{"compound": "Cu2InAlSe2S2", "space_group": "P1", "method": "HSE06", "calculated energy gap [eV]": 1.73}
{"compound": "La3YO6", "space_group": "Cm", "method": "HSE06", "calculated energy gap [eV]": 4.89}
{"compound": "chalcopyrite CdGeP2", "space_group": "I-42d", "method": "HSE06", "calculated energy gap [eV]": 1.68, "experiment": "band gap 1.8 eV (0 K)"}
{"compound": "Si2Se", "space_group": "Pmmn", "method": "HSE06", "calculated energy gap [eV]": 0.20}
{"compound": "bixbyite In2O3", "space_group": "Ia-3", "method": "GW (G0W0@r²SCAN)", "calculated energy gap [eV]": 2.85, "experiment": "band gap 2.61 eV (indirect)"}
{"compound": "Ruddlesden–Popper Sr3Ti2O7", "space_group": "I4/mmm", "method": "HSE06", "calculated energy gap [eV]": 3.46, "experiment": "band gap 3.44 eV (powder, 295 K, diffuse reflectance)"}
{"compound": "Ca3PCl3 perovskite", "method": "HSE06", "calculated energy gap [eV]": 2.75}
{"compound": "MgFeCr4O8", "space_group": "F-43m", "method": "r²SCAN+U", "calculated energy gap [eV]": 2.07}
{"compound": "Ca2CrNbO6", "space_group": "P21/c", "method": "HSE06", "calculated energy gap [eV]": 3.64}
{"compound": "CrTeCl", "space_group": "Pmmn", "method": "HSE06", "calculated energy gap [eV]": 0.00}
{"compound": "CrVMoO7", "space_group": "P-1", "method": "HSE06", "calculated energy gap [eV]": 3.89}
{"compound": "Mg3O2(OH)2", "space_group": "P-3m1", "method": "HSE06", "calculated energy gap [eV]": 5.99}